First-principles data

Calculations on rhombohedral Fe2S3O12 (ion: H, by: interstitial, directions: 3) with a learned potential (on structures that it relaxed and DFT didn't) yield a migration barrier for interstitial H in all three directions, by a learned potential of 0.58 eV.

Calculations on triclinic OsTi7Ga8O28 (P1) with HSE06 hybrid DFT yield a net moment of 0.00 μB/atom.

Calculations on Co2Pt3Ga (Cmmm) with r2SCAN meta-GGA yield a volume of 13.8 Å³/atom.

Calculations on hexagonal Al4Ac (P-6m2) with r2SCAN meta-GGA yield a bulk modulus of 66 GPa.

Calculations on hexagonal LaBr3(21-30) surface with r²SCAN+rVV10 yield a surface energy of 0.25 J/m2.

With r2SCAN meta-GGA, we obtain for orthorhombic VTiO4 (Pca21) a net moment of 0.17 μB/atom.

Calculations on rhombohedral Ta4InSe8(11-20) surface (R3m) with r2SCAN meta-GGA (remark: on (11−20), next to Ta) yield an energy of CH4's fragments side by side in r2SCAN of 0.22 eV.

With HSE06 hybrid DFT, we obtain for Bi2In4S9 (P21/m) a calculated band gap of 2.47 eV.

With r²SCAN+rVV10, we obtain for cubic La2BaO4(100) surface (Fd-3m) (remark: may be polar) a surface energy of 1.17 J/m2.

Calculations on orthorhombic GaTl2Cl9(010) surface (C2221) with HSE06, as a correction to r²SCAN yield an ionisation energy by HSE06 of 9.22 eV and an electron affinity by HSE06 of 6.88 eV.

Calculations on trigonal Ta6Zr3C8 (P-31m) with r2SCAN meta-GGA yield a shear modulus of 185 GPa and a Young's modulus of 448 GPa.

Calculations on Ag6Mn5PoF36 (P1) with r²SCAN+U yield a density of 4.77 g/cm³ and an energy above competing phases of 18 meV/atom.

With HSE06 hybrid DFT, we obtain for CaZr2O5 (Cmcm) a calculated band gap of 5.98 eV.

Calculations on trigonal Cd2Sr4As2Se3 (P-3m1) with r²SCAN+rVV10 yield a net moment of 0.00 μB/atom.

With r²SCAN, against HSE06's band edges, we obtain for H in an interstitial position in orthorhombic Cu3LiSiTe2Se2 (Pnma) a defect's donor level, below the conduction-band bottom of 1.05 eV, a defect's acceptor level, above the valence-band top of 0.31 eV, a defect's deepest level, from the nearer band edge of 0.31 eV and a formation energy of interstitial H⁺ at the valence-band top of 1.24 eV.

With HSE06 hybrid DFT, we obtain for cubic ordered Cd0.25Zn0.75O (P-43m) a calculated band gap of 1.90 eV. Measurements on Cd0.25Zn0.75O (alloy, P63mc) find a band gap of 2.46 eV (film, near-band-edge luminescence).

With G0W0@r²SCAN, we obtain for monoclinic AlGa3Sm4Sr4O16 (Cm) (remark: 4f levels left out) a calculated band gap by G0W0 of 6.26 eV.

Calculations on monoclinic V2Co2O7 (P21/c) with r2SCAN meta-GGA yield a volume of 11.5 Å³/atom. When it is measured, the volume is 11.71 Å³/atom (diffraction).

Calculations on a neutral vacancy on the vanadium sublattice in hexagonal ordered VSe0.75S0.25 (P-6m2) with r2SCAN meta-GGA yield a change of the net moment by a vacancy of 1.81 μB.

Calculations on cubic Pd3Th (Pm-3m) with r2SCAN meta-GGA yield a shear modulus of 35 GPa and a Young's modulus of 97 GPa.

Calculations on hexagonal GaErO3 with r2SCAN meta-GGA yield a volume of 12.0 Å³/atom.

With r²SCAN+rVV10, we obtain for monoclinic CsC7Bi3 (Pc) an energy of formation of -0.06 eV/atom.

Calculations on cubic Al2Zr3LiN (Fd-3m) with a learned potential, on slabs that it relaxed and DFT didn't yield a mean surface energy of the equilibrium shape, from slabs that a learned potential relaxed and DFT didn't of 1.86 J/m², a share of the equilibrium shape on its main form of face, from slabs that a learned potential relaxed and DFT didn't of 57 %, a flatness of the equilibrium shape, from slabs that a learned potential relaxed and DFT didn't of 1, an elongation of the equilibrium shape, from slabs that a learned potential relaxed and DFT didn't of 1 and a sphericity of the equilibrium shape, from slabs that a learned potential relaxed and DFT didn't of 0.95.

With a calculation of effective masses (r²SCAN on HSE06's structure, without spin-orbit coupling), we obtain for rhombohedral Y2C3N6 (R-3c) a density-of-states mass of the electrons of 5.02 mₑ, a density-of-states mass of the holes of 12.84 mₑ, a mean hole mass of 2.99 mₑ, an electrons' least distance to the next band, among the states near their edge of 0.00 eV, an electron mass in the lightest direction of 1.06 mₑ and an electron mass in the heaviest direction of 2.33 mₑ.